Computed values

Cd3S2Te (space group Cm, no. 8), ε_biax = +3% in the (001) plane / DFT-HSE06 / calculated direct gap Eg,dir: 1.396 eV / reciprocal of the direction-averaged inverse hole effective mass: 0.347 m0 / elastic strain energy: 13.34 meV atom⁻¹ / mean in-plane stress σ∥ (positive = tensile): 2.536 GPa
Cu6GeWSe8 (space group F-43m, no. 216) / DFT-HSE06 / calculated direct gap Eg,dir: 1.014 eV
Sn4CdZnO6 (space group Pm, no. 6), pressure: 2.5 GPa / DFT-r2SCAN / unit-cell parameter a: 5.571 angstrom / lattice parameter b: 4.024 angstrom / lattice parameter c: 8.932 angstrom / ρ: 6.209 g/cm3 / mean nearest-neighbour (NN) spacing: 2.079 angstrom / shortest Zn–neighbor distance in the first coordination shell: 1.919 angstrom
Cd2Pd5Mg (space group I4/mmm, no. 139) / DFT-HSE06 / bulk modulus B: 125 GPa
ZrLi2Rb2S4 (space group C222, no. 21) / DFT-HSE06 / calculated Eg: 4.0 eV
cesium fluorosilicate (space group Fm-3m, no. 225), with the lattice vectors of Cs2GeF6 / evGW@r2SCAN / calculated Eg: 12.3 eV
SeO2 (space group P42/mbc) / rev-vdW-DF2 / mean atomic volume: 15 A^3/atom [measured: volume = 14.75 Å³/atom (286 K, diffraction)]
SnNiCuAg (space group Pmmm, no. 47), with the lattice vectors of AgCuPdSn / DFT-r2SCAN / magnetic moment: 0.0 μB/atom
Ru3Si4 (space group C2/m, no. 12) / DFT-r2SCAN / ρ: 6.766 g/cm3 / mean nearest-neighbour (NN) spacing: 2.373 angstrom / unit-cell parameter a: 12.35 angstrom / lattice parameter b: 2.952 angstrom / lattice parameter c: 5.623 angstrom / angle between the a and c axes of the conventional cell: 95.54 deg
CdAg6Mg5 (space group Immm, no. 71) / PET-MAD-S 1.6 (machine-learned potential) / min. optical phonon freq. at Γ (imag. as negative): 35.81 cm^-1
BaSrSc4O8 (space group P-31m) / rigid-ion Morse (force field) / Voigt–Reuss–Hill shear modulus: 18.06 GPa / Young's modulus E in the Hill approximation: 50.21 GPa / elastic stiffness constant C11: 118.7 GPa / elastic stiffness constant C12: 97.84 GPa / elastic stiffness constant C13: 44.70 GPa / elastic stiffness constant C33: 96.14 GPa
Ni2Pt2Co3Mn (space group P-4m2, no. 115), pressure: 16 GPa / DFT-r2SCAN / mean atomic volume: 12 A^3/atom
Fe4Co2PdNi (space group P4mm) / DFT-PBEsol / magnetic moment: 1.9 μB/atom
tellurite (tellurium dioxide), pressure: 8 GPa / HSE06+D3 / calculated direct gap Eg,dir: 3.345 eV [measured: TeO2 (Pbca) at ambient pressure: optical gap = 3.7 eV (optical absorption)]
PtCoSi (space group P6_3/mmc, no. 194) / optB88-vdW / calculated Eg: 0.0 eV
AgPd2Mg (space group P4/mmm, no. 123) / DFT (LDA) / density of electronic states g(E) within roughly 0.2 eV on either side of the Fermi level: 0.286 states/eV per atom / avg. Fermi velocity vF: 7.065 10⁵ m/s
Al4ZnY (space group F-43m, no. 216), with the lattice vectors of YMgAl4 / DFT-PBEsol / density of electronic states g(E) within roughly 0.2 eV on either side of the Fermi level: 0.687 states/eV per atom
Mo2Na8N4SO3 (space group P1, no. 1), pressure: 2.5 GPa / DFT-HSE06 / calculated Eg: 3.5 eV
C20H20F6O4PS12 (space group P-1, no. 2), pressure: 6 GPa / rVV10 (remark: without LO-TO splitting) / highest optical phonon frequency at Γ: 3145 cm^-1
CuAu2Ge4 (space group R-3m, no. 166) / BEEF-vdW / calculated Eg: 0.0 eV
HfU2 (space group P6/mmm, no. 191) / PET-OMat-S (machine-learned potential) / mean atomic volume: 21 A^3/atom
BaSbH (space group P1, no. 1) / DFT-PBEsol / calculated Eg: 0.3 eV
NbNi3Te4 (space group P-43m) / SG4 / calculated Eg: 0.0 eV
TiAl3-type InPd3 (space group I4/mmm, no. 139), [100], [001] shear strain component = +1.2% / PET-OMat-S (machine-learned potential) / elastic strain energy: 0.557 meV atom⁻¹ / shearing stress: 0.890 GPa
Al4NiPt2Cu (space group Cmmm, no. 65) / DFT-PBEsol / mean atomic volume: 13 A^3/atom
Fe2HfGe (space group Fm-3m, no. 225) / DFT-r2SCAN / bulk modulus B: 220 GPa
ScYCO (space group P6_3mc, no. 186) / AM05 / E_form: -1.8 eV atom⁻¹
InGd3Mg2 (space group Cmmm, no. 65) / DFT-PBEsol / ρ: 6.593 g/cm3 / mean nearest-neighbour (NN) spacing: 3.240 angstrom / unit-cell parameter a: 5.292 angstrom / lattice parameter b: 15.91 angstrom / lattice parameter c: 3.800 angstrom / mean first-shell distance ⟨R⟩ for the Gd site: 3.357 angstrom
A15 AuV3 (space group Pm-3n, no. 223) / DFT (LDA) / mean atomic volume: 14 A^3/atom [measured: AuV3 (Pm-3m): volume = 15.57 Å³/atom (diffraction)]
lithium tetraselenophosphate (space group I-42m, no. 121) / DFT-r2SCAN / effective mass of electrons: 1.07 m0
Pt3Ni4 (space group Immm), spins alternating (010) planes / DFT-r2SCAN / mean atomic volume: 13 A^3/atom
InCo2AsP (space group Fmm2) / PBEsol+DMFT / calculated Eg: 0.0 eV